We ran DFT (PBEsol) on rock-salt calcium selenide [No. 225] (strained +2.25% in shear between [001] and [110]) and found that its calculated smallest direct gap is 2.775 eV. In the lab, unstrained CaSe (NaCl type, Fm-3m) shows a smallest direct gap of 4.9 eV (single crystal, 2 K, direct gap at X point).
When Ni4Au3Ag2Sn3 [No. 164] is calculated with MACE-MPA-0 (machine-learned potential), the volume is 16.4 Å³/atom.
When ordered Sn0.375Si0.625 [No. 215] is calculated with DFT (PBE), the elastic constant C44 is 50.93 GPa, the Poisson's ratio (Hill average) is 0.227, the Vickers hardness (empirical estimate) is 6.275 GPa, the longitudinal speed of sound in a polycrystal is 5.427 km/s, the transverse speed of sound in a polycrystal is 3.226 km/s and the elastic Debye temperature is 359.8 K.
When galena (lead sulfide) is calculated with PW91, the volume is 27.0 Å³/atom. In experiments on it, the volume is 26.06 Å³/atom (250 K, diffraction).
When TiSn3S3Se5 [No. 156] is calculated with PBE+D3(BJ) (remark: doubtful: the gap is so narrow that the bands may be inverted), the mean electron effective mass is 0.76 m_e.
When Ge2BiIn3Te8 [No. 6] is calculated with DFT (PBEsol), the density of states within about 0.4 eV of the Fermi level is 0.540 states/eV per atom.
We ran DFT (PBEsol) on rock-salt titanium nitride [No. 225] and found that its volume is 9.3 Å³/atom. In the lab, it shows a volume of 9.51 Å³/atom (diffraction).
We ran DFT (PBE) on NiI2 [C2/m] (-0.8% uniaxial strain along [100]) and found that its calculated band gap is 0.28 eV. When unstrained NiI2 (C2/m) is measured, the band gap is 1.58 eV (7 K, photocurrent spectroscopy).
When 2H delafossite copper gallium oxide is calculated with PET-OMat-S (machine-learned potential) (remark: without LO-TO splitting), the highest zone-center phonon frequency is 716 cm-1. When CuGaO2 (rhombohedral delafossite, R-3m) is measured, the highest zone-centre phonon is 729 cm⁻¹ (Raman spectroscopy).
When TiRuV4W2O20 [No. 6] ([001] axis strained uniaxially by +1.2%) is calculated with DFT (r2SCAN), the calculated smallest direct gap is 0.260 eV.
We ran PBE+D3 on ordered KCl0.75Br0.25 [No. 166] and found that its mean electron effective mass is 0.44 m_e.
We ran PET-OMat-S (machine-learned potential) on Ga3PAs2 [P3m1] and found that its shear modulus (Hill average) is 40.75 GPa, its Young's modulus (Hill average) is 100.8 GPa, its elastic constant C11 is 124.7 GPa, its elastic constant C12 is 36.68 GPa, its elastic constant C13 is 29.08 GPa and its elastic constant C33 is 134.9 GPa.